With PBEsol, we obtain for an Ag1 Al1 Cu1(010) slab (#44) (7.9 Å film) a mean distance to the nearest neighbour of 2.553 Å, a distance between the film's outermost nuclei of 6.425 Å and a shortest distance between two atoms of 2.475 Å.
With PBE+D3(BJ), we obtain for a free-standing 2D crystal of Mo1 S1 Se1 (#186) (2 layers) (remark: doubtful) an ionization energy of 4.5 eV.
Calculations on a neutral vacant Ti site (site 3 of 3) in Nb1 Si4 Ti3 (#47) (32-atom cell) with PBE yield a mean outward shift of the defect site's first shell of neighbours of -0.090 Å and a largest shift of a host atom of 0.156 Å.
With LDA, we obtain for BeAlGaO4 (P21/m) a hole mass (harmonic mean over directions) of 2.563 m_e and an energy of mixing from BeGa2O4 and BeAl2O4 in the P21/m structure of 8.263 meV/atom.
Calculations on the (100) facet of YNbO4 (yttrium niobate) (#4) (15.3 Å film) with vdW-DF-C09 (remark: doubtful: it includes the strain energy of another functional's geometry) yield a surface energy of 1.4 J/m2.
Calculations on LiBiO3 (lithium bismuthate) (#148) with MACE-MPA-0 (machine-learned potential) yield an elastic constant C11 of 149.6 GPa, an elastic constant C12 of 69.46 GPa, an elastic constant C13 of 13.41 GPa, an elastic constant C33 of 71.79 GPa, an elastic constant C44 of 0.68 GPa and a highest zone-centre vibration of the computed cell of 557.8 cm⁻¹.
Calculations on a slab cut parallel to the (001) plane of Fe (iron) (about 13 Å thick) with PBE yield a density of states within about 0.2 eV of the Fermi level of 1.162 states/eV per atom, a spin polarisation near the Fermi level of -3.57 % and a largest spin moment on one atom of 2.896 μB.
In experiments on bulk C1 F1 K1 O3 Sr1 (P-6m2), the optical gap is 6.36 eV (single crystal, UV transmission cut-off wavelength). With r²SCAN+D3(BJ)-ATM, we obtain for a C1 F1 K1 O3 Sr1(11-20) slab (#187) (13.1 Å film) a calculated smallest direct gap of 4.297 eV.
With PET-OMat-S (machine-learned potential), we obtain for the (110) facet of NbP (niobium phosphide) (#109) (8.2 Å film) a surface energy of 2.1 J/m2.
As measured, CuI (marshite, F-43m) has a density of 5.71 g/cm³ (X-ray density). With r²SCAN+D3(BJ), we obtain for CuI (P4/nmm) a lattice constant a of 4.055 Å, a lattice constant c of 6.327 Å, a density of 6.080 g/cm³, a mean distance to the nearest neighbour of 2.640 Å and a mean spacing of the layers of 6.327 Å.
Calculations on Mo1 O6 W1 (#26) with rVV10 yield a lattice constant a of 3.746 Å, a lattice constant b of 3.875 Å, a lattice constant c of 14.19 Å, a density of 6.060 g/cm³, a mean distance to the nearest neighbour of 1.791 Å and a mean spacing of the layers of 7.094 Å.
Calculations on a Pb-on-Al substitution in Al1 As2 Ga3 P2 (#1) (1 in 4) with PBE yield a substitution energy of 2.3 eV.
With LAK, we obtain for a S-on-P substitution (site 2 of 2) in P1 Ti2 (#157) (1 in 9) (remark: doubtful) a density of states within about 0.4 eV of the Fermi level of 0.722 states/eV per atom.
With WC, we obtain for a Se-on-N substitution (site 4 of 5) in C1 N5 Nb3 Ta3 (#99) (20% Se) a density of states within about 0.4 eV of the Fermi level of 0.420 states/eV per atom.
With PET-OMAD-S (machine-learned potential), we obtain for N5 Nb3 V2 (#38) a volume of 10 Å³/atom.
Calculations on C2 Ge1 Si4 Sn1 (#6) with PBE (remark: doubtful: the gap is so narrow that the bands may be inverted) yield a hole mass (harmonic mean over directions) of 0.229 m_e.
With HSE06@PBE, we obtain for hexagonal YH3O3 (P63/m) a calculated band gap of 5.7 eV.
Calculations on S-phase MgCuAl2 with LDA yield a density of states within about 0.2 eV of the Fermi level of 0.272 states/eV per atom.
Calculations on a neutral vacant Mg site (site 2 of 3) in Al2 Mg3 O6 (#160) (44-atom cell) with PBEsol yield a net spin moment of the cell of 2 μB and a largest spin moment on one atom of 0.456 μB.
Calculations on a Cd1 Mn1 S2(11-20) slab (#160) (6.1 Å film) with HSE06 (remark: not the ground state) yield an electron affinity of 3.6 eV.
Calculations on Cs4Tl3InI8 (P-3m1) with PET-OMAD-S (machine-learned potential) yield a formation energy of -1.1 eV/atom.
Calculations on Sb substituting for Te (next to 2 Se) in TeSe (P2) (8.33% Sb) with r²SCAN+D4 yield a calculated gap between filled and empty levels of 0.000 eV.
Calculations on a slab cut parallel to the (10-10) plane of MgO (magnesium oxide) (about 14 Å thick, with Cd for the outermost Mg) with LDA yield an ionization energy of 5.8 eV.
With PBE, we obtain for a Ca1 Na5 P3 Sr1(100) slab (#119) (7.4 Å film) (remark: doubtful: the cell's symmetry or starting geometry may have kept it from a lower structure) a mean distance to the nearest neighbour of 2.913 Å, a distance between the film's outermost nuclei of 6.184 Å and a shortest distance between two atoms of 2.801 Å.
With r²SCAN, we obtain for a neutral vacant Pt site in Pt1 Si2 Zr1 (#26) (32-atom cell) a mean outward shift of the defect site's first shell of neighbours of -0.029 Å and a largest shift of a host atom of 0.166 Å.
Calculations on an Au1 Cd1 Sb1(110) slab (#216) (4.7 Å film) with LDA yield a surface energy of 0.8 J/m2.
Calculations on stishovite (silica) with r²SCAN yield a highest zone-centre vibration of the computed cell of 957.0 cm⁻¹.
With r²SCAN+D3(BJ), we obtain for a free-standing 2D crystal of Pb1 Te2 Zn1 (#186) (1 layer) (remark: doubtful) an electron affinity of 3.9 eV.
Calculations on O substituting for N (site 3 of 3) in Ti6CN5 (C2/m) (10% O) with LDA yield a density of states within about 0.4 eV of the Fermi level of 0.389 states/eV per atom.
Calculations on the (11-20) surface of NiFe (P-6m2) (7.4 Å film) with PBEsol yield a surface energy of 2.6 J/m2.
Calculations on Ge1 W1 (#198) with r²SCAN yield a density of states within about 0.2 eV of the Fermi level of 0.577 states/eV per atom.
As measured, Ti2N (P42/mnm) has a formation enthalpy of -397.4 kJ/mol (handbook value quoted as experimental). Calculations on ε-Ti2N (P42/mnm) with PBEsol (remark: doubtful: it includes the strain energy of another functional's geometry) yield a formation energy of -1.6 eV/atom.